Calculations on triclinic Ni1 O8 P2 Te1 (space group P-1) with r2SCAN+U (remark: without LO-TO splitting) yield a maximum zone-center phonon frequency (no LO-TO splitting) of 1234 cm⁻¹.
Calculations on tetragonal CmTeCl (space group P4/nmm) with r2SCAN+rVV10 (remark: without LO-TO splitting) yield a maximum zone-center phonon frequency (no LO-TO splitting) of 264 cm⁻¹.
Calculations on rhombohedral Ca1 Cs4 F12 Mg3 (space group R-3m) with r2SCAN meta-GGA (remark: without LO-TO splitting) yield a maximum zone-center phonon frequency (no LO-TO splitting) of 547 cm⁻¹.
Calculations on La2InSbO7 (space group Imma) with r2SCAN meta-GGA (remark: without LO-TO splitting) yield a maximum zone-center phonon frequency (no LO-TO splitting) of 722 cm⁻¹.
Calculations on triclinic Bi1 Nb1 O6 Ti1 (space group P1) with r2SCAN meta-GGA (remark: without LO-TO splitting) yield a maximum zone-center phonon frequency (no LO-TO splitting) of 853 cm⁻¹.
With r2SCAN meta-GGA, we obtain for cubic Eu2 Fe1 H6 (space group Fm-3m) (remark: without LO-TO splitting) a maximum zone-center phonon frequency (no LO-TO splitting) of 1613 cm⁻¹.
With r2SCAN meta-GGA, we obtain for cubic copper(III) fluoride (space group Im-3) (remark: without LO-TO splitting) a maximum zone-center phonon frequency (no LO-TO splitting) of 548 cm⁻¹.
With r2SCAN+rVV10, we obtain for cubic sodium iodide (space group Fm-3m) (remark: without LO-TO splitting) a maximum zone-center phonon frequency (no LO-TO splitting) of 126 cm⁻¹. Experimentally, NaI (Fm-3m) has a highest zone-centre phonon of 115 cm⁻¹ (film, far-infrared transmission).
With r2SCAN+rVV10, we obtain for monoclinic Sn(SO4)2·2H2O (space group P21/c) (remark: without LO-TO splitting) a maximum zone-center phonon frequency (no LO-TO splitting) of 3045 cm⁻¹.
Calculations on rhombohedral Cu3 F7 Zn1 (space group R3m) with r2SCAN meta-GGA (remark: has imaginary modes; without LO-TO splitting) yield a maximum zone-center phonon frequency (no LO-TO splitting) of 571 cm⁻¹.
With r2SCAN meta-GGA, we obtain for cubic Au1 In1 Ti1 (space group F-43m) (remark: without LO-TO splitting) a maximum zone-center phonon frequency (no LO-TO splitting) of 198 cm⁻¹.
Calculations on orthorhombic barium thioaluminate (space group Cccm) with r2SCAN+rVV10 (remark: without LO-TO splitting) yield a maximum zone-center phonon frequency (no LO-TO splitting) of 522 cm⁻¹.